Computed values

Ba7Sr4Ca (space group No. 164)
functional: PET-MAD-S 1.6 (machine-learned potential)
formation enthalpy: 0.0 eV/atom

Cs6K4AgAuBi4 (space group No. 12)
functional: r2SCAN meta-GGA
formation enthalpy: -0.5 eV/atom

SrCuGa2Al (space group No. 119)
functional: r²SCAN+SOC
formation enthalpy: -0.4 eV/atom

ordered ZrS0.5Se1.5 (space group No. 31)
functional: PET-MAD-S 1.6+D3(BJ) (machine-learned potential)
formation enthalpy: -1.7 eV/atom

CaC2N2S2 (space group No. 15)
functional: r2SCAN meta-GGA
formation enthalpy: -0.6 eV/atom

Ni4Cu5 (space group I4/mmm)
functional: GGA-PBEsol
formation enthalpy: 0.0 eV/atom

Sr2PdAg3Sb4 (space group No. 115)
functional: PET-MAD-S 1.6 (machine-learned potential)
formation enthalpy: -0.5 eV/atom

Cu4CdSn3Bi4 (space group No. 215)
functional: GGA-PBEsol
formation enthalpy: 0.1 eV/atom

Mn3Ir2Se8 (space group No. 12)
functional: HSE06 hybrid DFT
remark: not the ground state
formation enthalpy: -0.5 eV/atom

Hf3P (space group No. 63)
functional: r2SCAN meta-GGA
formation enthalpy: -0.8 eV/atom

SnGe2 (space group C2/m)
functional: GGA-PBEsol
formation enthalpy: 0.0 eV/atom

BeGeN2 (space group No. 33)
functional: HSE06 hybrid DFT
formation enthalpy: -0.7 eV/atom

Ta5Au (space group No. 65)
functional: SevenNet-l3i5 (machine-learned potential)
formation enthalpy: 0.0 eV/atom

Zn3Cd5Hg2Se2Te8 (space group No. 6)
functional: GGA-PBEsol
formation enthalpy: -0.4 eV/atom

HfTi4MoN6 (space group No. 12)
functional: HSE06 hybrid DFT
remark: doubtful: it includes the strain energy of another functional's geometry
formation enthalpy: -1.5 eV/atom

SrCa2Zn3 (space group No. 123)
functional: r²SCAN+rVV10
formation enthalpy: -0.2 eV/atom

Cr5Al (space group No. 123)
functional: r²SCAN+rVV10
remark: doubtful: it includes the strain energy of another functional's geometry
formation enthalpy: -0.1 eV/atom

Ca4Ir2PdPtN4 (space group No. 69)
functional: r2SCAN meta-GGA
formation enthalpy: -0.8 eV/atom

SnGe3Se3Te (space group No. 8)
functional: rSCAN
remark: doubtful: it includes the strain energy of another functional's geometry
formation enthalpy: -0.2 eV/atom

Hf3Zr3CoAl2 (space group No. 189)
functional: rSCAN
remark: doubtful: it includes the strain energy of another functional's geometry
formation enthalpy: -0.3 eV/atom

ScHfPt4Si2 (space group No. 38)
functional: r²SCAN+SOC
formation enthalpy: -1.1 eV/atom

B31 RhGe
functional: GGA-PBEsol
formation enthalpy: -0.6 eV/atom
expt.: formation enthalpy = -110 kJ/mol (by direct synthesis calorimetry)

RuSn5Pb3 (space group No. 189)
functional: MACE-MPA-0 (machine-learned potential)
formation enthalpy: 0.0 eV/atom

wurtzite CdO
functional: HSE06 hybrid DFT
formation enthalpy: -1.0 eV/atom
expt.: CdO (fcc, Fm-3m): formation enthalpy = -258.2 kJ/mol (298 K)